DFT results

1. ZrSiO4 in I41/amd, Mo substituting for Zr, 1 in 6: HSE06 calculated widest gap near the Fermi level 1.405 eV, calculated gap between filled and empty levels 1.325 eV, net spin moment of the cell 2 μB, largest spin moment on one atom 1.713 μB; vs experiment: undoped ZrSiO4 (I41/amd): band gap 7.1 eV (estimate from synchrotron-excited luminescence spectra)
2. LaPtPdIn(11-20) surface in R3m, 6.9 Å thin film: HSE06 calculated band gap 0.00 eV
3. Cu2SiSSe2(100) surface in Cmc21, 5.7 Å thin film: HSE06 surface energy 0.14 J/m2
4. Mg3Cd3S4Te2 in Pm: HSE06 calculated widest gap near the Fermi level 1.833 eV, calculated gap between filled and empty levels 1.833 eV
5. Hf3Cu4SiGe in P-6: r²SCAN-L density of states within about 0.4 eV of the Fermi level 0.335 states/eV per atom, energy of mixing from Hf3Cu4Si2 and Hf3Cu4Ge2 in the P-62m structure -1.238 meV/atom
6. MgHf2C in R3m: r2SCAN volume 18.2 Å³/atom
7. Ti2Cr(101) surface in I4/mmm, 11.6 Å thin film: LDA (remark: doubtful: it includes the strain energy of another functional's geometry) surface energy 2.70 J/m2
8. Hf2TaNb3N6 in P3m1, Ti-for-Hf substitution (site 1 of 2), site fraction 1/8: r²SCAN+rVV10 substitution energy -0.16 eV
9. Bi2Sb2S3Se3 in Pmc21: r²SCAN+D3(BJ)+SOC mean electron effective mass 0.46 m_e
10. CuTa2O6 in Immm, Sn-for-Ta substitution, site fraction 1/8: HISS calculated gap between filled and empty levels 0.000 eV, net spin moment of the cell 3 μB, largest spin moment on one atom 0.785 μB
11. RbYbO2 in R-3m, F-for-O substitution, site fraction 1/14: r2SCAN lattice constant a 3.445 Å, lattice constant c 19.41 Å, mean distance from the doped site to its 3 nearest neighbours 2.483 Å, change in volume per atom 1.049 %
12. body-centered cubic V, substitutional Ge, site fraction 1/32: BEEF-vdW substitution energy -1.03 eV
13. Sc2Br2Cl in C2/m, neutral Sc self-interstitial, 30-atom supercell: HSE06+D3(BJ) (remark: doubtful: a hybrid seldom loses a moment, so this one has probably kept a false state from its start) calculated widest gap near the Fermi level 0.612 eV, calculated gap between filled and empty levels 0.000 eV, net spin moment of the cell 0.000 μB, largest spin moment on one atom 0.000 μB
14. Hf2N(10-10) surface in P-3m1, 8.3 Å thin film: r²SCAN+SOC work function 3.71 eV
15. Cu3BiS4 in Pmn21, Mo-for-Bi substitution, site fraction 1/4: HSE06 density of states within about 0.4 eV of the Fermi level 0.373 states/eV per atom
16. half-Heusler VRuSb in F-43m, Ir substituting for Ru, 1 in 8: SCAN+rVV10 substitution energy -0.29 eV
17. LaCu4Al8 in C2/m, Zn-for-Al substitution (14-fold site), site fraction 1/16: rev-vdW-DF2 density of states within about 0.4 eV of the Fermi level 0.265 states/eV per atom
18. Sc3Hf in Pmmn: PBEsol formation energy 0.02 eV/atom
19. NbWIrO9 in P3, N-for-O substitution (next to 1 Ir and 1 W), site fraction 1/27: r2SCAN substitution energy 3.10 eV
20. Sr2Au4InSi3 in P-4m2: optPBE-vdW density of states within about 0.4 eV of the Fermi level 0.397 states/eV per atom
21. ScIr2In in P4/mmm, neutral Ir vacancy defect, pure-element reservoirs, 32-atom supercell: PBEsol formation energy 1.35 eV
22. Mn2FeAs in F-43m, neutral Mn vacancy (next to 4 As and 4 Mn), 32-atom cell, from the pure elements: PBEsol (remark: doubtful) formation energy 0.05 eV
23. Ba2Sr2Ca3(001) surface in P-1, 17.4 Å thin film: r²SCAN+SOC density of states within about 0.2 eV of the Fermi level 1.411 states/eV per atom
24. NdH2O2Cl in P21/m: PBEsol largest spin moment on one atom 2.900 μB